Simulation summary

Ni3HgIn (space group #194)
functional: PBE
largest on-site spin moment: 0.000 μB

Bi2FeAlO6 (space group #146)
functional: HSE06
remark: not the ground state
largest on-site spin moment: 4.194 μB

NiCrO4 (space group #63), +1% uniaxial strain along [100]
functional: PBE
largest on-site spin moment: 1.484 μB

Co4B6O13 (space group #217)
functional: PBE+U
largest on-site spin moment: 2.700 μB

Ta4MnP (space group #124)
functional: PBE
largest on-site spin moment: 0.820 μB

V6PbO15 (space group #8)
functional: PBE+U
largest on-site spin moment: 1.010 μB

YMnWO6 (space group #15)
functional: r2SCAN
largest on-site spin moment: 3.720 μB

MnHg2Te3 (space group Cm), +1.5% shear strain between [010] and [001]
functional: LDA
largest on-site spin moment: 3.844 μB
strain energy: 0.250 meV per atom
stress in shear: 0.172 GPa

Li4SbNi3O8 (space group #166)
functional: r2SCAN
largest on-site spin moment: 1.450 μB

thortveitite-type Cu2P2O7
functional: PBE
largest on-site spin moment: 0.612 μB

Na3Mn2O4 (space group #70)
functional: PBE+U
largest on-site spin moment: 4.250 μB

Ta6NbMn6C8 (space group #175)
functional: PBE
largest on-site spin moment: 1.100 μB

MnGeS2 (space group #47)
functional: LDA
largest on-site spin moment: 4.025 μB

Mg5ZrCr4O15 (space group #25)
functional: PBE+U
largest on-site spin moment: 2.120 μB

InV4AlO8 (space group #12)
functional: PBE+U
largest on-site spin moment: 2.410 μB

ScMn6P4 (space group #187)
functional: PBE
largest on-site spin moment: 1.980 μB

Mn2AgF6 (space group #150)
functional: PBE+U
largest on-site spin moment: 4.610 μB

FeCoPd2 (space group #225), on the lattice of FeCoMn2
functional: PBEsol
largest on-site spin moment: 2.716 μB

AgCrSe2 (space group R3m)
functional: r2SCAN
largest on-site spin moment: 3.116 μB
measured: ordered moment 2.53 μB (for Cr, at 1.5 K, by neutron diffraction, on a powder)

spinel ZnCr2S4 (space group Fd-3m), -1.5% uniaxial strain along [001]
functional: PBEsol
largest on-site spin moment: 2.716 μB

EuAl2S4 (space group #66)
functional: PBE+U
largest on-site spin moment: 6.740 μB

BaAs2V2O8 (space group #148)
functional: PBE+U
largest on-site spin moment: 2.620 μB

TiBiFe2O6 (space group #146)
functional: r2SCAN
largest on-site spin moment: 3.786 μB

KYMn2O6 (space group P-6m2)
functional: PBE
largest on-site spin moment: 2.678 μB

CrNbO4 (space group #65), spins alternating (001) planes
functional: HSE06
largest on-site spin moment: 2.461 μB

Ni (space group #225), spins alternating (001) planes
functional: PBEsol
largest on-site spin moment: 0.001 μB
polarization-averaged intraband plasma energy: 6.552 eV
basal-plane Drude plasma energy ħω_p: 6.552 eV
Drude plasma energy ħω_p along the c axis: 6.553 eV
direction-averaged ρλ: 2.925 10⁻¹⁶ Ω m²
ab-plane ρ × λ: 2.935 10⁻¹⁶ Ω m²
measured: Ni (Fm-3m): plasma energy 4.9 eV, plasma energy 4.88 eV (Drude fit by eye to infrared optical constants), product of resistivity and mean free path 18.3 10⁻¹⁶ Ω m² (film, 295 K, by Fuchs' model, Fuchs-Sondheimer fit of resistivity against thickness); Ni (fcc, Fm-3m): ordered moment 0.6 μB (for Ni, 0 K, neutron diffraction)

LiMnSnO4 (space group #26), spins alternating (001) planes
functional: PW91
largest on-site spin moment: 3.551 μB

MnIn2O4 (space group Fd-3m)
functional: r2SCAN
largest on-site spin moment: 4.480 μB

Ag2NiCrF7 (space group Imma)
functional: PBE+U
largest on-site spin moment: 2.930 μB

FeNiO2 (space group #12), +2% biaxial strain in the (100) plane, other dimensions held
functional: revPBE
largest on-site spin moment: 3.563 μB
strain energy: 8.140 meV per atom
average in-plane normal stress (+ tensile, − compressive): 5.938 GPa

MnZnTe2 (space group #115)
functional: PBEsol
largest on-site spin moment: 4.006 μB

VSnS4, two-dimensional crystal, -2% biaxial strain in its plane
functional: HSE06
remark: doubtful: the run may have ended in a false, metastable or unconverged electronic or spin state
largest on-site spin moment: 1.201 μB